crystal	space group	system	theory	remark	result	experimental value
MgAuF4	P2_1/c	-	LDA	-	density of states N(E) averaged over approximately EF ± 0.4 eV 0.302 states/eV per atom	-
Y4HfZrN6	C2/m	-2.4% biaxial strain in the (001) plane	AM05	-	density of states N(E) averaged over approximately EF ± 0.4 eV 0.185 states/eV per atom	-
TaSn3S4Se4	P3m1	-	rVV10	-	density of states N(E) averaged over approximately EF ± 0.4 eV 0.275 states/eV per atom	-
Ti3Co6NiPt2	C2/m	-	PBEsol	-	density of states N(E) averaged over approximately EF ± 0.4 eV 1.014 states/eV per atom; spin polarization P close to the Fermi level -37.41 %; highest zone-center phonon frequency of the computed cell 296.1 cm⁻¹; largest on-site spin moment 0.926 μB; energy relative to the composition-weighted average of TiCo2Pt and TiCo2Ni in their P4/mmm forms 11.42 meV atom⁻¹	-
Bi4PdRh	P2/m	-	HSEsol	-	density of states N(E) averaged over approximately EF ± 0.4 eV 0.224 states/eV per atom	-
Cu2GeSe3	P31m	-	HSE06	-	density of states N(E) averaged over approximately EF ± 0.4 eV 0.274 states/eV per atom	-
ZrCu4Ga	F-43m	-	SOGGA	-	density of states N(E) averaged over approximately EF ± 0.4 eV 0.580 states/eV per atom	-
NbCo2B2	Fmmm	-	LDA	-	density of states N(E) averaged over approximately EF ± 0.4 eV 0.638 states/eV per atom	-
Cd9InSb2	P-3m1	-	SOGGA11	-	density of states N(E) averaged over approximately EF ± 0.4 eV 0.355 states/eV per atom	-
Pt9Al2Sn	P-3m1	-	r2SCAN	-	density of states N(E) averaged over approximately EF ± 0.4 eV 0.516 states/eV per atom; GH 91.71 GPa; Hill-averaged Young's modulus 244.0 GPa; elastic stiffness constant C11 369.1 GPa; elastic stiffness constant C12 179.4 GPa; elastic stiffness constant C13 171.1 GPa	-
HfSnZrSe5Te	Cm	-	r2SCAN+rVV10	-	density of states N(E) averaged over approximately EF ± 0.4 eV 0.146 states/eV per atom	-
CuAl2-type Ta2Ni	I4/mcm	-	PBEsol	-	density of states N(E) averaged over approximately EF ± 0.4 eV 0.910 states/eV per atom; highest zone-center phonon frequency of the computed cell 345.8 cm⁻¹	-
MgInGa4S8	F-43m	-	HSE06	-	density of states N(E) averaged over approximately EF ± 0.4 eV 0.163 states/eV per atom	-
Bi2Te2SeS	P-1	at the lattice parameters of Sb2Te2SeS	PBEsol	-	density of states N(E) averaged over approximately EF ± 0.4 eV 0.484 states/eV per atom	-
LuWO4	P2/c	+2.4% (010) biaxial strain, out-of-plane dimension fixed	HSE06	-	density of states N(E) averaged over approximately EF ± 0.4 eV 0.229 states/eV per atom; E_strain 16.97 meV atom⁻¹; direction-averaged in-plane stress σip (positive for tension) 8.975 GPa	-
Y5AlSb6	R3	-	r2SCAN	-	density of states N(E) averaged over approximately EF ± 0.4 eV 0.154 states/eV per atom	-
ordered Sr2Zn0.5Cd0.5	Cmmm	-	HSE06	-	density of states N(E) averaged over approximately EF ± 0.4 eV 0.777 states/eV per atom; GH 10.97 GPa; Hill-averaged Young's modulus 27.19 GPa; highest zone-center phonon frequency of the computed cell 115.5 cm⁻¹; νH 0.240; isotropic aggregate VP 2.961 km s⁻¹	-
monoclinic wolframite-type CuWO4	P2/c	+3% (010) biaxial strain, out-of-plane dimension fixed	vdW-DF-cx	not the ground state; doubtful: the run may have ended in a false, metastable or unconverged electronic or spin state	density of states N(E) averaged over approximately EF ± 0.4 eV 0.444 states/eV per atom; largest on-site spin moment 0.000 μB	unstrained CuWO4 (triclinic cuproscheelite, P-1): ordered moment 0.67 μB (for Cu)
IrRhIn2	P4/mmm	-	HSE06	-	density of states N(E) averaged over approximately EF ± 0.4 eV 0.302 states/eV per atom; highest zone-center phonon frequency of the computed cell 207.0 cm⁻¹; energy relative to the composition-weighted average of RhIn and IrIn in their Pm-3m forms -11.01 meV atom⁻¹	-
L10 MnNi	P4/mmm	-	PBEsol+SOC	-	density of states N(E) averaged over approximately EF ± 0.4 eV 1.003 states/eV per atom; largest on-site spin moment 3.166 μB; maximum absolute m_orb over all atomic sites 0.018 μB	-
HfMoSn2S8	C2/m	-	AM05	-	density of states N(E) averaged over approximately EF ± 0.4 eV 0.459 states/eV per atom	-
Y6C2NO3	C2/m	at a pressure of 2 GPa	PBEsol	-	density of states N(E) averaged over approximately EF ± 0.4 eV 0.133 states/eV per atom	-
MnCo2In3	P4/mmm	-	PBEsol	-	density of states N(E) averaged over approximately EF ± 0.4 eV 0.766 states/eV per atom; spin polarization P close to the Fermi level -7.70 %; highest zone-center phonon frequency of the computed cell 226.1 cm⁻¹; largest on-site spin moment 3.077 μB	-
TaRuN2	P321	-	WC	-	density of states N(E) averaged over approximately EF ± 0.4 eV 0.567 states/eV per atom	-
Zr4Mo4Al3Ga	Amm2	(001)-plane biaxial strain: -1.2%	LDA	-	density of states N(E) averaged over approximately EF ± 0.4 eV 0.552 states/eV per atom	-
La2Co2NiPtAs4	C222	-	TM	-	density of states N(E) averaged over approximately EF ± 0.4 eV 0.602 states/eV per atom; spin polarization P close to the Fermi level -21.60 %; largest on-site spin moment 1.160 μB	-
Ni4Au	C2/m	-	HSEsol	-	density of states N(E) averaged over approximately EF ± 0.4 eV 0.304 states/eV per atom; spin polarization P close to the Fermi level -33.78 %; largest on-site spin moment 1.102 μB	-
MoS2	R-3m	-	r2SCAN+rVV10	-	density of states N(E) averaged over approximately EF ± 0.4 eV 0.439 states/eV per atom; highest zone-center phonon frequency of the computed cell 405.0 cm⁻¹	-
In4Sn4Bi3Sb	P-43m	-	r2SCAN+rVV10+SOC	doubtful	density of states N(E) averaged over approximately EF ± 0.4 eV 0.430 states/eV per atom	-
VRuCoPt	P-1	-	HSEsol	-	density of states N(E) averaged over approximately EF ± 0.4 eV 0.381 states/eV per atom	-
Sn5GeSi3C3	Cm	-	r2SCAN	-	density of states N(E) averaged over approximately EF ± 0.4 eV 0.089 states/eV per atom	-
W3MoSi2C6	P3m1	-	LDA	-	density of states N(E) averaged over approximately EF ± 0.4 eV 0.477 states/eV per atom	-